Simulation summary

Task: estimate the MACE-MPA-0 (machine-learned potential) result for MnZn3 (Pm-3m) (remark: not the ground state).
Answer: speed of sound (longitudinal, polycrystalline) 4.514 km/s, aggregate shear-wave velocity V$_{S}$ 2.484 km/s and Debye temperature from elastic wave velocities 341.0 K

Q: What does r2SCAN give for Ni$_{9}$Fe$_{2}$Mn (No. 123) (remark: doubtful: it includes the strain energy of another functional's geometry)?
A: The ΔH$_{f}$ is -0.2 eV per atom.

Q: What does PBE give for InGaSe2 (I222) (-1% biaxial strain in the (001) plane)?
A: The strain energy E$_{s}$ is 1.078 meV/atom and the ⟨σ$_{∥}$⟩ (tension positive) is -0.604 GPa.

Task: estimate the PBE result for InScSn$_{2}$ (No. 225).
Answer: lowest zone-center optical phonon frequency (negative if imaginary) 66.15 cm-1

Task: estimate the PET-MAD-S 1.6 (machine-learned potential) result for Al$_{3}$P$_{2}$As (No. 21).
Answer: ΔH$_{f}$ -0.7 eV per atom

Task: estimate the PBE result for Ni$_{3}$CdCs$_{4}$F$_{12}$ (No. 166).
Answer: cell volume per atom 18 Å³/atom
As measured, Ni3CdCs4F12 (R-3m) has a volume of 16.70 Å³/atom (diffraction).

Q: What does PBE+D3(BJ) give for CdHgBr4 (P-4m2)?
A: The average electronic part of the relative permittivity is 4.313 and the static refractive index n(0) averaged over directions is 2.077.

Task: estimate the PET-OMAD-S (machine-learned potential) result for AlCuTa (No. 38) (2 GPa).
Answer: cell volume per atom 14 Å³/atom

Q: What does HSE06@PBE give for ordered In$_{0.25}$Ga$_{0.25}$Al$_{0.5}$N (No. 111) (uniaxial strain ε = -1.6% along [001])?
A: The theoretical E$_{g}$^dir is 3.169 eV.

Q: What does PBE give for ordered MgSe$_{0.25}$Te$_{0.75}$ (No. 8) ((001)-plane biaxial strain: +1.5%)?
A: The strain energy E$_{s}$ is 2.009 meV/atom and the ⟨σ$_{∥}$⟩ (tension positive) is 0.713 GPa.

Q: What does PBEsol give for ordered Cd$_{0.25}$Zn$_{0.75}$S (No. 6)?
A: The theoretical band gap is 1.7 eV.
In the lab, Cd0.25Zn0.75S (alloy, P63mc) shows a band gap of 3.2 eV (film, optical absorption).

Task: estimate the PBEsol result for AlIn$_{2}$Sb$_{3}$ (No. 164).
Answer: near-Fermi-level density of states (DOS, window half-width ≈ 0.2 eV) 0.577 states/eV per atom, modulus of rigidity (Hill average) 12.38 GPa, E$_{Hill}$ 34.73 GPa, elastic stiffness constant C$_{11}$ 76.90 GPa, elastic stiffness constant C$_{12}$ 47.08 GPa and elastic stiffness constant C$_{13}$ 54.50 GPa

Task: estimate the PBE result for Al$_{3}$Ni$_{2}$Y (No. 191) ((11-20)-plane biaxial strain: -3%) (remark: doubtful: the average over energy may be far from the value at the Fermi level itself, and can even change the other way).
Answer: near-Fermi-level density of states (DOS, window half-width ≈ 0.4 eV) 0.480 states/eV per atom

Q: What does PBEsol give for InTiScC (No. 187)?
A: The cell volume per atom is 16 Å³/atom.

Q: What does PBEsol give for SnGeSi2O8 (Imm2) (+2% biaxial strain in the (001) plane)?
A: The electron band mass is 0.30 m0.

Task: estimate the rigid-ion Morse (force field) result for ordered Si$_{0.5}$Ge$_{0.5}$O$_{2}$ (No. 109) (remark: without LO-TO splitting).
Answer: highest-frequency Γ mode without LO–TO splitting 1023 cm-1